{"compound": "tetragonal ordered Zr0.5Ti0.5O2", "space_group": "No. 119", "system": "+2% biaxial strain in the (001) plane, other dimensions held", "method": "PBE", "calculated band gap [eV]": 2.05, "experimental value": "unstrained Zr0.5Ti0.5O2 (alloy, Pbcn): band gap = 3.65 eV (diffuse reflectance at room temperature)"}
{"compound": "monoclinic ordered Hf0.25Zr0.75S2", "space_group": "No. 15", "method": "MACE-MPA-0+D3(BJ) (machine-learned potential)", "formation energy [eV per atom]": -1.53}
{"compound": "hcp Ni", "space_group": "No. 194", "method": "r2SCAN+rVV10", "volume [Å³ per atom]": 10.4, "experimental value": "Ni (Fm-3m): volume = 10.94 Å³/atom (diffraction)"}
{"compound": "orthorhombic Cu2MnSe4Sn", "space_group": "No. 38", "method": "CHGNet 0.3.0 (machine-learned potential)", "energy relative to the I-42m order [meV/atom]": 16.61}
{"compound": "wurtzite Si0.5Ge0.5", "system": "+2.4% uniaxial strain along [11-20], other dimensions held", "method": "HSE06", "calculated smallest direct gap [eV]": 0.763}
{"compound": "ZrTa2Nb2N5", "space_group": "R3m", "method": "PBEsol", "remark": "doubtful: it includes the strain energy of another functional's geometry", "formation energy [eV per atom]": -1.31}
{"compound": "orthorhombic AuPd2", "space_group": "No. 63", "system": "at 4 GPa", "method": "PBEsol", "density of states within about 0.2 eV of the Fermi level [states/eV per atom]": 1.228}
{"compound": "trigonal C2SiTi", "space_group": "No. 156", "method": "r2SCAN+rVV10", "hole mass (harmonic mean over directions) [m_e]": 0.383}
{"compound": "α-GeTe", "space_group": "R3m", "system": "+1.5% uniaxial strain along [11-20]", "method": "LDA", "remark": "without LO-TO splitting", "highest zone-center phonon [cm⁻¹]": 132, "experimental value": "unstrained GeTe (rhombohedral ferroelectric, R3m): highest zone-centre phonon = 127 cm⁻¹ (Raman scattering)"}
{"compound": "KLiTa2O6", "space_group": "R32", "method": "PBE", "electron effective mass [electron masses]": 0.49}
{"compound": "rhombohedral CCaGeO", "space_group": "No. 160", "method": "PBE", "remark": "doubtful: it includes the strain energy of another functional's geometry", "formation energy [eV per atom]": 0.05}
{"compound": "tetragonal CdP4STi4", "space_group": "No. 139", "method": "PBE", "remark": "doubtful: it includes the strain energy of another functional's geometry", "formation energy [eV per atom]": -0.62}
{"compound": "hexagonal As3CuMg4", "space_group": "No. 187", "method": "MACE-MPA-0 (machine-learned potential)", "remark": "without LO-TO splitting", "highest zone-center phonon [cm⁻¹]": 337}
{"compound": "hexagonal As2AuCo2Ni", "space_group": "No. 189", "method": "PBEsol", "calculated band gap [eV]": 0.00}
{"compound": "trigonal MoN2Nb", "space_group": "No. 156", "method": "PBE", "remark": "doubtful: it includes the strain energy of another functional's geometry", "formation energy [eV per atom]": -0.71}
{"compound": "tetragonal CoCu2Ni9O16", "space_group": "No. 115", "method": "r2SCAN", "largest spin moment on one atom [μB]": 2.860}
{"compound": "orthorhombic Ag3Ir", "space_group": "No. 25", "method": "PBEsol", "calculated band gap [eV]": 0.00}
{"compound": "cubic BaMgO6ReSr", "space_group": "No. 216", "system": "+1.5% uniaxial strain along [001], other dimensions held", "method": "PBE", "mean distance to the nearest neighbour [Å]": 2.145, "shortest distance from Mg to its first shell of neighbours [Å]": 2.095, "longest distance from Mg to its first shell of neighbours [Å]": 2.142}
{"compound": "rhombohedral AlInMgO4", "space_group": "No. 160", "system": "+3% shear strain between [11-20] and [0001]", "method": "HSE06+D4", "calculated band gap [eV]": 4.02}
{"compound": "orthorhombic Fe4Lu3Sn4", "space_group": "No. 71", "method": "PBE", "magnetic moment [μB per atom]": 0.80}
{"compound": "trigonal PtSe8Sn3", "space_group": "No. 164", "system": "-2% biaxial strain in the (0001) plane", "method": "rev-vdW-DF2", "energy relative to the unstrained cell [meV/atom]": 7.747, "mean in-plane stress, positive in tension [GPa]": -2.565}
{"compound": "monoclinic GeIrPtSi", "space_group": "No. 6", "system": "+2.4% biaxial strain in the (001) plane", "method": "PBE", "volume [Å³ per atom]": 16.0}
{"compound": "orthorhombic Ge2Mg3O7", "space_group": "No. 36", "method": "PBEsol", "volume [Å³ per atom]": 9.6}
{"compound": "HfTaC2", "space_group": "C2/m", "system": "C2/m order", "method": "rSCAN", "remark": "doubtful: it includes the strain energy of another functional's geometry", "formation energy [eV per atom]": -0.98}
{"compound": "O2Ti(B)", "space_group": "No. 12", "method": "PBE", "calculated band gap [eV]": 2.94, "experimental value": "band gap = 3.0 eV (TiO2 (B), n-type)"}
{"compound": "orthorhombic ordered SnS0.5Se0.25Te0.25", "space_group": "No. 65", "method": "PET-OMAD-S (machine-learned potential)", "shear modulus (Hill average) [GPa]": 22.72, "Young's modulus (Hill average) [GPa]": 59.37}
{"compound": "hexagonal ordered MnSe0.5Te0.5", "space_group": "No. 187", "method": "PBEsol", "remark": "not the ground state", "volume [Å³ per atom]": 19.3}
{"compound": "cubic Cl2Sc", "space_group": "No. 225", "method": "PBEsol", "density of states within about 0.2 eV of the Fermi level [states/eV per atom]": 1.759, "mean Fermi velocity [10⁵ m/s]": 1.300, "Drude plasma energy (mean over directions) [eV]": 2.531, "resistivity times mean free path, ρλ (mean over directions) [10⁻¹⁶ Ω m²]": 12.01}
{"compound": "monoclinic ordered Sn0.5Ge0.5Se0.5Te0.5", "space_group": "No. 6", "system": "at 1.5 GPa", "method": "LDA", "volume [Å³ per atom]": 25.4}
{"compound": "TiVO4", "space_group": "Imm2", "method": "SCAN", "density of states within about 0.2 eV of the Fermi level [states/eV per atom]": 0.180, "spin polarisation near the Fermi level [%]": 100, "largest spin moment on one atom [μB]": 1.030}
{"compound": "GeSSe", "system": "isolated sheet", "method": "r2SCAN", "electron affinity [eV]": 5.72}
{"compound": "rhombohedral Sb2Te3", "space_group": "No. 166", "method": "LDA", "remark": "without LO-TO splitting", "highest zone-center phonon [cm⁻¹]": 169, "experimental value": "highest zone-centre phonon = 166.4 cm⁻¹ (Raman)"}